First-principles data

Q: What does DFT (PBEsol) give for KMo2AgC2 [P-6m2]?
A: The compression modulus is 112 GPa.

Task: estimate the hybrid DFT (HSE06) result for ScGe2SbS5 [P3m1].
Answer: computed bandgap 1.09 eV

Q: What does AM05 give for a sheet of 2H-TaS2 [P63/mmc] (1 layer)?
A: The DOS within ~0.2 eV of EF is 0.737 states/eV per atom.

Task: estimate the DFT (r2SCAN) result for the neutral Va_Mg defect in MgSc2S4 [Fd-3m] (28-atom host supercell).
Answer: average outward displacement of the defect's nearest neighbors 0.035 angstrom and maximum host-atom displacement Δr_max 0.039 angstrom

Task: estimate the DFT (PBE) result for a (0001) slab of Rh2O3 [R-3c] (slab thickness = 9.4 Å).
Answer: ionization potential (IP) 4.97 eV

Task: estimate the GFN1-xTB (tight binding) result for ordered Si0.5Ge0.5 [Cmc21].
Answer: V/N 23.2 Å³/atom

Task: estimate the DFT (PBE) result for AgInTe2 [I-42d].
Answer: V/N 35.6 Å³/atom
In experiments on AgInTe2 (I-42d), the volume is 33.02 Å³/atom (diffraction).

Task: estimate the HSE06@PBE result for Mg5HgSTeSe4 [Cm].
Answer: computed bandgap 2.24 eV

Task: estimate the DFT (PBE) result for RuCoSi2 [P4/mmm].
Answer: lowest zone-center optical phonon frequency (negative if imaginary) 123.1 1/cm

Task: estimate the DFT (PBE) result for a film with its surfaces parallel to the (010) planes of CsRbAu2Se2 (thickness t ≈ 11 Å (ordered-cell indices), Na substitution at the outermost Rb sites).
Answer: ionization potential (IP) 4.25 eV

Task: estimate the DFT-LDA result for the Cl_S defect (site 1 of 4) in Mo3ReS8 [Pmm2] (doped with 12.5% chlorine).
Answer: DOS within ~0.4 eV of EF 0.433 states/eV per atom

Task: estimate the MACE-MPA-0 (machine-learned potential) result for MnFePdPt5 [Amm2].
Answer: V/N 15.1 Å³/atom

Q: What does DFT-LDA give for a (110) slab of HP3-SiS2 (slab thickness = 13.3 Å)?
A: The ionization potential (IP) is 6.83 eV.

Task: estimate the PET-OMat-S (machine-learned potential) result for HfTiGe2Si2 [C2].
Answer: V/N 16.2 Å³/atom

Task: estimate the DFT (r2SCAN) result for a (100) slab of In2AlP2Sb [I4mm] (slab thickness = 5.6 Å).
Answer: vacuum work function 4.42 eV

Task: estimate the optB88-vdW result for a (100) slab of ordered W0.5Mo0.5N [Imm2] (slab thickness = 7.2 Å).
Answer: DOS within ~0.2 eV of EF 0.649 states/eV per atom